r2SCAN gives ordered Ga0.75Al0.25P0.25As0.75 (Pmm2) a unit-cell edge length a of 3.974 angstrom, a lattice parameter b of 3.974 angstrom, a lattice parameter c of 11.22 angstrom, a ρ of 4.609 g/cc, a nearest-neighbor distance averaged over all atoms of 2.425 angstrom and a smallest first-neighbour distance of gallium of 2.395 angstrom.

r2SCAN gives Hg2Cd4S4TeSe (P1) a unit-cell edge length a of 7.392 angstrom, a lattice parameter b of 7.394 angstrom, a lattice parameter c of 7.406 angstrom, a ρ of 5.942 g/cc, a nearest-neighbor distance averaged over all atoms of 2.579 angstrom and a smallest first-neighbour distance of cadmium of 2.533 angstrom.

r2SCAN gives ScAl3N4 (Amm2) (at 20 GPa) a unit-cell edge length a of 3.078 angstrom, a lattice parameter b of 6.212 angstrom, a lattice parameter c of 8.743 angstrom, a ρ of 3.615 g/cc, a nearest-neighbor distance averaged over all atoms of 1.862 angstrom and a smallest first-neighbour distance of aluminum of 1.820 angstrom.

r2SCAN gives SnGeSi (P-3m1) (+1.5% biaxial strain in the (0001) plane) a unit-cell edge length a of 4.223 angstrom, a lattice parameter c of 10.19 angstrom, a ρ of 4.630 g/cc, a nearest-neighbor distance averaged over all atoms of 2.473 angstrom, a smallest first-neighbour distance of silicon of 2.402 angstrom and a longest Si bond length in the first coordination shell of 2.529 angstrom.

r2SCAN gives Ga4BAs5 (R3m) a unit-cell edge length a of 3.894 angstrom, a lattice parameter c of 47.88 angstrom, a ρ of 5.264 g/cc and a nearest-neighbor distance averaged over all atoms of 2.335 angstrom.

r2SCAN gives GaTaSc (P4/nmm) a unit-cell edge length a of 3.931 angstrom, a lattice parameter c of 7.514 angstrom, a ρ of 8.456 g/cc, a nearest-neighbor distance averaged over all atoms of 2.807 angstrom and an average distance between Sc and its 9 nearest neighbours of 3.022 angstrom.

r2SCAN predicts that Ga5N2As3 (R3m) (at 3 GPa) has a unit-cell edge length a of 3.656 angstrom, a lattice parameter c of 45.08 angstrom, a ρ of 5.742 g/cc, a nearest-neighbor distance averaged over all atoms of 2.152 angstrom, a smallest first-neighbour distance of gallium of 1.922 angstrom and a longest Ga bond length in the first coordination shell of 2.415 angstrom.

r2SCAN predicts that Ru2WNbTa2 (Cmmm) (at 5 GPa) has a unit-cell edge length a of 4.438 angstrom, a lattice parameter b of 13.47 angstrom, a lattice parameter c of 3.167 angstrom, a ρ of 14.75 g/cc, a nearest-neighbor distance averaged over all atoms of 2.724 angstrom and a smallest first-neighbour distance of tantalum of 2.723 angstrom.

r2SCAN gives Al3NPAs (P3m1) (+1% biaxial strain in the (11-20) plane) a unit-cell edge length a of 3.681 angstrom, a lattice parameter c of 9.169 angstrom, a ρ of 3.129 g/cc, a nearest-neighbor distance averaged over all atoms of 2.148 angstrom, a smallest first-neighbour distance of phosphorus of 2.299 angstrom and a longest P bond length in the first coordination shell of 2.361 angstrom.

r2SCAN gives ordered ZnS0.8Se0.2 (R3m) a unit-cell edge length a of 3.849 angstrom, a lattice parameter c of 47.17 angstrom, a ρ of 4.396 g/cc and a nearest-neighbor distance averaged over all atoms of 2.342 angstrom.

r2SCAN predicts that Pt3Ir6ZrHf2 (C2/m) has a unit-cell edge length a of 9.645 angstrom, a lattice parameter b of 5.639 angstrom, a lattice parameter c of 6.864 angstrom, a ρ of 19.45 g/cc, a nearest-neighbor distance averaged over all atoms of 2.789 angstrom and a lattice parameter β (conventional cell) of 91.04 °.

r2SCAN gives tetragonal CuSrO2 a unit-cell edge length a of 3.906 angstrom, a lattice parameter c of 3.449 angstrom, a ρ of 5.780 g/cc, a nearest-neighbor distance averaged over all atoms of 2.116 angstrom, a smallest first-neighbour distance of oxygen of 1.953 angstrom and a longest O bond length in the first coordination shell of 1.953 angstrom. When it is measured, a = 3.926, c = 3.432 Å (powder). When CuSrO2 (Cmcm) is measured, the density is 5.32 g/cm³ (single crystal, X-ray density).

r2SCAN gives CuIrMg4 (I422) (at 10 GPa) a unit-cell edge length a of 6.101 angstrom, a lattice parameter c of 5.200 angstrom, a ρ of 6.057 g/cc, a nearest-neighbor distance averaged over all atoms of 2.607 angstrom, a smallest first-neighbour distance of magnesium of 2.610 angstrom and a longest Mg bond length in the first coordination shell of 3.330 angstrom.

r2SCAN predicts that CMo2 (P-3m1) has a unit-cell edge length a of 3.053 angstrom, a lattice parameter c of 4.642 angstrom, a ρ of 9.037 g/cc, a nearest-neighbor distance averaged over all atoms of 2.111 angstrom and an average distance between Mo and its 3 nearest neighbours of 2.111 angstrom. In the lab, CMo2 (P-3m1) shows a = 3.002, c = 4.729 Å (Mo2C type, pseudohexagonal) and a density of 9.06 g/cm³ (Mo2C type, hexagonal, x-ray).

r2SCAN gives Rb3SbF6 (R3) a unit-cell edge length a of 6.835 angstrom, a ρ of 3.968 g/cc, a nearest-neighbor distance averaged over all atoms of 2.337 angstrom and an average distance between Rb and its 6 nearest neighbours of 2.816 angstrom.

r2SCAN gives Ni3Ta (Fmmm) a unit-cell edge length a of 5.088 angstrom, a lattice parameter b of 5.093 angstrom, a lattice parameter c of 7.412 angstrom, a ρ of 12.35 g/cc, a nearest-neighbor distance averaged over all atoms of 2.544 angstrom and an average distance between Ta and its 12 nearest neighbours of 2.571 angstrom.

r2SCAN gives WBa3O6 (C2/m) a unit-cell edge length a of 10.53 angstrom, a lattice parameter b of 6.110 angstrom, a lattice parameter c of 6.317 angstrom, a ρ of 6.779 g/cc, a nearest-neighbor distance averaged over all atoms of 2.149 angstrom and a lattice parameter β (conventional cell) of 123.5 °.

r2SCAN+D3(BJ) predicts that GaInTe3 (P21/m) has a unit-cell edge length a of 7.307 angstrom, a lattice parameter b of 4.181 angstrom, a lattice parameter c of 11.49 angstrom, a ρ of 5.506 g/cc, a nearest-neighbor distance averaged over all atoms of 2.687 angstrom and a lattice parameter β (conventional cell) of 102.8 °.

PBEsol gives Cu2Y2Te (P-6m2) a unit-cell edge length a of 4.082 angstrom, a lattice parameter c of 7.746 angstrom, a ρ of 6.426 g/cc and a nearest-neighbor distance averaged over all atoms of 2.758 angstrom.

HSE06 gives ordered Mg0.25Cd0.75S0.75Se0.25 (P3m1) a unit-cell edge length a of 4.177 angstrom, a lattice parameter c of 13.59 angstrom, a ρ of 4.342 g/cc, a nearest-neighbor distance averaged over all atoms of 2.543 angstrom, a smallest first-neighbour distance of magnesium of 2.504 angstrom and a longest Mg bond length in the first coordination shell of 2.587 angstrom.

r2SCAN+D3(BJ) predicts that ZnN6 (P21/c) (+1.5% uniaxial strain along [010]) has a unit-cell edge length a of 3.435 angstrom, a lattice parameter b of 16.34 angstrom, a lattice parameter c of 7.257 angstrom, a ρ of 2.618 g/cc, a nearest-neighbor distance averaged over all atoms of 1.278 angstrom and a smallest first-neighbour distance of zinc of 1.974 angstrom. In experiments on ZnN6 (P21/c), a = 3.459, b = 16.261 Å (experimental cell quoted from ICSD 430428, on the paper's own axes).

r2SCAN+rVV10 gives CoC2N2S2 (C2/m) (at 0.5 GPa) a unit-cell edge length a of 10.51 angstrom, a lattice parameter b of 3.658 angstrom, a lattice parameter c of 5.947 angstrom, a ρ of 2.632 g/cc, a nearest-neighbor distance averaged over all atoms of 1.416 angstrom and a smallest first-neighbour distance of sulfur of 1.640 angstrom. In experiments on CoC2N2S2 (C2/m) at ambient pressure, the density is 1.955 g/cm³. In experiments on CoC2N2S2 (C2/m), a = 10.612, b = 3.709, c = 6.14 Å (1.5 K, neutron powder diffraction, on the paper's own axes).

r2SCAN predicts that Sn6STe5 (P-3m1) (at 3 GPa) has a unit-cell edge length a of 4.355 angstrom, a lattice parameter c of 21.30 angstrom, a ρ of 6.564 g/cc, a nearest-neighbor distance averaged over all atoms of 3.062 angstrom, a smallest first-neighbour distance of tellurium of 3.113 angstrom and a longest Te bond length in the first coordination shell of 3.117 angstrom.

r2SCAN predicts that Sn3Pb2MgTe6 (C2/m) has a unit-cell edge length a of 19.61 angstrom, a lattice parameter b of 4.512 angstrom, a lattice parameter c of 9.040 angstrom, a ρ of 6.654 g/cc, a nearest-neighbor distance averaged over all atoms of 3.094 angstrom and a lattice parameter β (conventional cell) of 103.2 °.

r2SCAN predicts that AlN (P42/mnm) (-2% biaxial strain in the (110) plane) has a unit-cell edge length a of 5.261 angstrom, a lattice parameter c of 3.036 angstrom, a ρ of 3.241 g/cc, a nearest-neighbor distance averaged over all atoms of 1.840 angstrom, a smallest first-neighbour distance of nitrogen of 1.832 angstrom and a longest N bond length in the first coordination shell of 1.897 angstrom. Measurements on unstrained AlN (phase not stated) find a density of 3.26 g/cm³ (298 K, hexagonal).

HSE06 gives Cs2Cu2Cl2IBr (Amm2) (+1.5% uniaxial strain along [001]) a unit-cell edge length a of 7.549 angstrom, a lattice parameter b of 4.418 angstrom, a lattice parameter c of 15.98 angstrom, a ρ of 4.178 g/cc, a nearest-neighbor distance averaged over all atoms of 2.722 angstrom and a smallest first-neighbour distance of cesium of 3.472 angstrom.

r2SCAN gives Ta2NbIr (Ama2) a unit-cell edge length a of 5.160 angstrom, a lattice parameter b of 7.263 angstrom, a lattice parameter c of 7.262 angstrom, a ρ of 15.79 g/cc and a nearest-neighbor distance averaged over all atoms of 2.642 angstrom.

r2SCAN predicts that SnIn2S (I-42d) (+2.25% uniaxial strain along [110]) has a unit-cell edge length a of 6.304 angstrom, a lattice parameter c of 12.62 angstrom, a ρ of 5.037 g/cc, a nearest-neighbor distance averaged over all atoms of 2.696 angstrom, a smallest first-neighbour distance of sulfur of 2.666 angstrom and a longest S bond length in the first coordination shell of 2.680 angstrom.

r2SCAN gives AgLuSSe (R-3m) a unit-cell edge length a of 4.321 angstrom, a lattice parameter c of 33.36 angstrom, a ρ of 7.277 g/cc and a nearest-neighbor distance averaged over all atoms of 2.681 angstrom.

r2SCAN predicts that Sn3Si7 (I-4m2) has a unit-cell edge length a of 4.061 angstrom, a lattice parameter c of 29.13 angstrom, a ρ of 3.822 g/cc, a nearest-neighbor distance averaged over all atoms of 2.470 angstrom, a smallest first-neighbour distance of silicon of 2.404 angstrom and a longest Si bond length in the first coordination shell of 2.561 angstrom.

r2SCAN predicts that TaNbSi2C4 (P3m1) has a unit-cell edge length a of 3.203 angstrom, a lattice parameter c of 11.07 angstrom, a ρ of 6.384 g/cc, a nearest-neighbor distance averaged over all atoms of 1.958 angstrom, a smallest first-neighbour distance of silicon of 1.923 angstrom and a longest Si bond length in the first coordination shell of 1.939 angstrom.

PBEsol predicts that VTl2F6 (Fm-3m) (+1.6% uniaxial strain along [111]) has a unit-cell edge length a of 8.505 angstrom, a ρ of 6.196 g/cc, a nearest-neighbor distance averaged over all atoms of 2.102 angstrom, a smallest first-neighbour distance of thallium of 3.000 angstrom, a longest Tl bond length in the first coordination shell of 3.044 angstrom and an average transverse strain of -0.581 %.